{"formula": "trigonal ordered Ga0.5Al0.5N", "sg": "P3m1, #156", "case": "neutral aluminum vacancy, 36-atom simulation cell, with respect to the elemental phases", "xc": "PET-OMat-S (machine-learned potential)", "defect formation enthalpy ΔH_f [eV]": 9.24}
{"formula": "monoclinic Ag10P2S8I3Cl", "sg": "Cm, #8", "xc": "PET-MAD-S 1.6 (machine-learned potential)", "enthalpy of formation [eV per atom]": -0.34}
{"formula": "InGaSe2", "sg": "P-3m1", "xc": "r2SCAN+D3(BJ)+SOC", "calculated electronic band gap [eV]": 0.83}
{"formula": "SnPtSSe3", "sg": "P3m1", "case": "Cl substituting for Se (site 1 of 3), 1 in 12", "xc": "PET-MAD-S 1.6 (machine-learned potential)", "remark": "doubtful: it includes the strain energy of another functional's geometry", "substitution energy [eV]": 0.27}
{"formula": "SnSi5Ge6", "sg": "Cm", "case": "neutral Sn-on-Ge antisite (site 5 of 6), 36-atom cell, from the pure elements", "xc": "DFT-PBEsol", "defect formation enthalpy ΔH_f [eV]": 0.29}
{"formula": "rutile HfO2", "sg": "P42/mnm", "xc": "DFT (LDA)", "calculated electronic band gap [eV]": 3.81, "measured": "HfO2 (phase not stated): band gap = 5.6 eV (approximate, gate dielectric)"}
{"formula": "GeSb2Se4", "case": "nanosheet, biaxial strain ε_∥ = +2.4%", "xc": "DFT-r2SCAN", "remark": "doubtful", "E_vac − E_VBM [eV]": 5.97}
{"formula": "(100)-oriented tetragonal NaAlGe surface", "sg": "P4/nmm, #129", "case": "8.3 Å thick", "xc": "DFT-PBE", "vacuum work function [eV]": 3.21}
{"formula": "(110)-oriented zinc-blende InP surface", "sg": "F-43m, #216", "case": "8.4 Å thick", "xc": "DFT (LDA)", "calculated lowest direct band-gap energy E_dir [eV]": 1.091, "measured": "bulk InP (zincblende, F-43m): band gap = 1.34 eV (298 K, direct)"}
{"formula": "trigonal ordered In0.5Ga0.5S", "sg": "P3m1, #156", "xc": "MACE-MPA-0+D3(BJ) (machine-learned potential)", "remark": "without LO-TO splitting", "highest phonon wavenumber at q = 0 (without LO–TO splitting) [cm⁻¹]": 324}
{"formula": "SnGe3I8", "sg": "R-3m", "case": "sheet, 1 layer", "xc": "PBE0@PBE", "E_vac − E_VBM [eV]": 6.51}
{"formula": "WMo2", "sg": "I4/mmm", "case": "(110) surface, 6.7 Å film", "xc": "DFT-r2SCAN", "vacuum work function [eV]": 4.76}
{"formula": "WC-type MoP", "xc": "DFT-PBEsol", "V/N [Å3/atom]": 14.2, "measured": "volume = 14.35 Å³/atom (diffraction)"}
{"formula": "(010)-oriented monoclinic ordered Ta0.5Nb0.5Al3 surface", "sg": "C2/m, #12", "case": "5.8 Å thick", "xc": "DFT-r2SCAN", "remark": "doubtful: it includes the strain energy of another functional's geometry", "surface energy [J/m2]": 2.19}
{"formula": "(010)-oriented orthorhombic ZrTi2N3 surface", "sg": "Immm, #71", "case": "8.8 Å thick", "xc": "DFT (LDA)", "vacuum work function [eV]": 3.08}
{"formula": "hexagonal Ta3WN4", "sg": "P-6m2, #187", "case": "molybdenum at the tantalum position (site 2 of 2), substituted fraction x = 1/12", "xc": "DFT-r2SCAN", "DOS within ~0.4 eV of E_F [states/eV per atom]": 0.302}
{"formula": "zinc-blende GaSb", "sg": "F-43m", "case": "(110) surface, 8.6 Å film", "xc": "DFT (LDA)", "avg. NN distance r_NN [angstrom]": 2.614, "separation of the film's two opposite outermost atomic planes [angstrom]": 7.009, "minimum distance between any two atoms [angstrom]": 2.602}
{"formula": "(110)-oriented orthorhombic Co3Fe2Ni surface", "sg": "Pmm2, #25", "case": "6.0 Å thick", "xc": "MEAM (force field)", "surface energy [J/m2]": 1.98}
{"formula": "rhombohedral SbScSe2Te", "sg": "R3m, #160", "case": "nanosheet, 1 ML", "xc": "PBE+D3(BJ)", "enthalpy of formation [eV per atom]": -0.73}
{"formula": "InGaAsSb", "sg": "R3m", "case": "neutral Sb-on-Ga antisite, 52-atom cell", "xc": "DFT-r2SCAN", "DOS within ~0.4 eV of E_F [states/eV per atom]": 0.081}
{"formula": "rhombohedral BiSbSeTe2", "sg": "R3m, #160", "case": "nanosheet, 1 ML", "xc": "optB88-vdW", "calculated electronic band gap [eV]": 0.98}
{"formula": "sudovikovite (PtSe2)", "case": "nanosheet, 1 ML", "xc": "DFT (LDA)", "energy of cleavage [J/m2]": 0.39}
{"formula": "(010)-oriented orthorhombic Ca2SnO4 surface", "sg": "Pbam, #55", "case": "14.5 Å thick", "xc": "PBE+D3(BJ)", "E_vac − E_VBM [eV]": 5.21}
{"formula": "Sc2PbSnO6", "sg": "R3", "case": "neutral H interstitial, 30-atom cell, from the pure elements", "xc": "rVV10", "remark": "doubtful: it includes the strain energy of another functional's geometry", "defect formation enthalpy ΔH_f [eV]": 1.09}
{"formula": "orthorhombic Cs2SiCl3F3", "sg": "Fmm2, #42", "xc": "SevenNet-l3i5 (machine-learned potential)", "remark": "doubtful: the cell and its end members may not have kept one structure", "enthalpy of mixing ΔH_mix from the Fm-3m end members Cs2SiF6 and Cs2SiCl6 [meV/atom]": 6.612}
{"formula": "monoclinic Ge2Sn3SiN8", "sg": "Pm, #6", "case": "aluminum at the tin position (site 2 of 3), substituted fraction x = 1/6", "xc": "HSEsol", "calculated max. energy gap near E_F [eV]": 1.744, "calculated occupied-unoccupied gap [eV]": 0.000, "largest on-site spin moment [μB]": 0.205}
{"formula": "trigonal Ta2AgCu3", "sg": "P3m1, #156", "case": "neutral antisite silver on the tantalum sublattice (next to 6 Cu and 6 Ta), 24-atom simulation cell, with respect to the elemental phases", "xc": "MACE-MPA-0 (machine-learned potential)", "defect formation enthalpy ΔH_f [eV]": 0.28}
{"formula": "tetragonal LuNi4As2", "sg": "P42/mnm, #136", "xc": "DFT-PBEsol", "V/N [Å3/atom]": 13.3}
{"formula": "cubic Na2Te", "sg": "Fm-3m, #225", "case": "neutral sodium interstitial, supercell of 24 atoms", "xc": "DFT-PBE", "calculated max. energy gap near E_F [eV]": 1.846, "calculated occupied-unoccupied gap [eV]": 0.000}
{"formula": "tetragonal Fe2PCl", "sg": "P4mm, #99", "case": "nanosheet, 1 ML", "xc": "DFT (LDA)", "remark": "doubtful", "DOS within ~0.2 eV of E_F [states/eV per atom]": 0.756}
{"formula": "ScSb3Se2Te4", "sg": "Pm", "case": "sheet, 2 layers", "xc": "r2SCAN+rVV10", "remark": "doubtful", "electron affinity (EA) [eV]": 4.98}
{"formula": "ZrTiSeS5", "sg": "Pm", "case": "sheet, 1 layer", "xc": "DFT (LDA)", "remark": "doubtful", "electron affinity (EA) [eV]": 5.48}